DFT-LDA gives PtTeSe [P3m1] a formation energy of -0.41 eV per atom.

DFT (PBE) predicts that beta-quartz GeO2 [P6222] has an average volume per atom of 16.9 Å3/atom. Experimentally, GeO2 (P42/mnm) has a volume of 9.22 Å³/atom (diffraction).

PBE+D3(BJ) gives WVS2Se2 [P3m1] (+1% biaxial strain in the (0001) plane) a calculated VBM–CBM gap of 0.00 eV.

DFT-LDA predicts that Pb5SnC4Ge2 [P3m1] (at a pressure of 1 GPa) has an average volume per atom of 19.9 Å3/atom.

PET-OMat-S (machine-learned potential) gives SnNi2Pd2Si3 [Pm] a bulk modulus B of 132 GPa.

DFT (PBEsol) predicts that K2MoAgBr6 [Fm-3m] has a unit-cell edge length a of 10.63 angstrom, a ρ_calc of 4.205 g/cc and an average nearest-neighbour interatomic distance of 2.828 angstrom.

DFT (PBE) predicts that TiO2 (titanium(IV) oxide) [P3121] has an average volume per atom of 20.2 Å3/atom. When TiO2 (P42/mnm) is measured, the volume is 10.41 Å³/atom (diffraction).

DFT (PBEsol) gives Sr2SnTiO6 [P4/mmm] (at 3 GPa) an average volume per atom of 12.4 Å3/atom.

HSE06 hybrid DFT predicts that ordered Sn0.5Ge0.5O2 [P-421m] ([100]–[001] shear strain: +3.38%) has a calculated minimum vertical band gap of 2.848 eV.

WC predicts that CuZr [P4/nmm] has a density of electronic states g(E) within roughly 0.2 eV on either side of the Fermi level of 0.604 states/eV per atom and a Fermi velocity averaged over the Fermi surface of 4.832 10⁵ m/s.

DFT (PBE) gives Sn3STe2 [P3m1] (P3m1 order with 33% unlike pairs) a ΔE relative to the P-3m1 ordered structure (33% unlike pairs) of -0.030 meV per atom.

DFT (PBE) gives CrCsP2Te7 [C2] a unit-cell edge length a of 10.21 angstrom, a lattice parameter b of 11.17 angstrom, a c of 7.791 angstrom, a ρ_calc of 4.280 g/cc, an average nearest-neighbour interatomic distance of 2.666 angstrom and a cell angle beta (conventional cell) of 95.27 deg.